DFT results

Within SCAN, VTaSiC₃ (space group P3m1) is found to have an enthalpy of formation of 0.02 eV per atom.
LaCuO3 (space group R-3c) (-1% uniaxial strain along [0001]) was studied in SevenNet-l3i5 (machine-learned potential), where its mean atomic volume equals 11.8 Å3/atom. Experimentally, unstrained LaCuO3 (R-3c) has a volume of 11.54 Å³/atom (diffraction).
Within r2SCAN+rVV10, Sn2H2Cl4 (space group P21/c) (+2% biaxial strain in the (001) plane) is found to have an a of 7.684 Å, a cell length b of 6.305 Å, a c of 8.618 Å, a ρ of 3.171 g/cm³, an average nearest-neighbor distance of 2.023 Å and a shortest Cl–neighbor distance in the first coordination shell of 2.334 Å.
Nb₅Te₄ (space group I4/m) was studied in r²SCAN, where its a equals 10.37 Å, its c equals 3.705 Å, its ρ equals 8.126 g/cm³, its average nearest-neighbor distance equals 2.806 Å, its shortest Te–neighbor distance in the first coordination shell equals 2.788 Å and its maximum first-shell bond length around tellurium equals 3.018 Å. In the lab, it shows a = 10.231, c = 3.719 Å (diffraction).
Within MEAM (force field), MoPt₃ (space group Pmmn) is found to have a G_Hill of 67.65 GPa, a VRH Young's modulus of 186.6 GPa, a νH of 0.379, a longitudinal wave velocity of the polycrystalline aggregate of 4.276 km s⁻¹, a polycrystalline transverse sound velocity of 1.887 km s⁻¹ and a ΘD (elastic) of 257.8 K.
LaYAl₂O₆ (space group P4/mmm) was studied in evGW0@r2SCAN, where its computed Eg (direct) equals 5.481 eV.
Within PBEsol+DMFT, CoPdAs (space group P4/nmm) is found to have a largest long-lived d-shell local moment in the paramagnetic state of 0.042 μB, a maximum short-time (τ = 0) d-shell moment of 1.389 μB and a quasiparticle mass enhancement 1/Z of 1.181.
RbLiCuSe2 (space group I-4m2) was studied in GGA-PBEsol, where its enthalpy of formation equals -0.80 eV per atom.
Zr₂Ti₂Ru₃N₇ (space group R3m) was studied in optPBE-vdW, where its computed band gap equals 0.00 eV.
Within SevenNet-l3i5 (machine-learned potential), ZrIrAl (space group P6̄2m) is found to have a mean atomic volume of 17.6 Å3/atom.
Within MACE-MPA-0 (machine-learned potential), Mg₆SnO₈ (space group Fm3̄m) is found to have a longitudinal wave velocity of the polycrystalline aggregate of 7.687 km s⁻¹, a polycrystalline transverse sound velocity of 4.516 km s⁻¹ and a ΘD (elastic) of 672.9 K.
Within WC, MgScZr (space group I4mm) is found to have a mean atomic volume of 22.6 Å3/atom.
Ba₂TlSbO₆ (space group Fm3̄m) (-4.5% biaxial strain in the (001) plane) was studied in mBJ, where its computed band gap equals 1.44 eV.
Pb₃ZrTi₂O₉ (space group P4/mmm) (at 6 GPa) was studied in GGA-PBEsol, where its computed band gap equals 1.56 eV.
Within MACE-MPA-0 (machine-learned potential), ZnAl₄As₄Te (space group R3m) (on the lattice of ZnAl4As4Se) is found to have a G_Hill of 30.69 GPa, a VRH Young's modulus of 82.58 GPa, a C11 of 140.0 GPa, a C12 of 69.46 GPa, a C13 of 58.85 GPa and a C33 of 146.4 GPa.
HgAlInSe2Te2 (space group C2) was studied in PBE0, where its computed band gap equals 2.23 eV.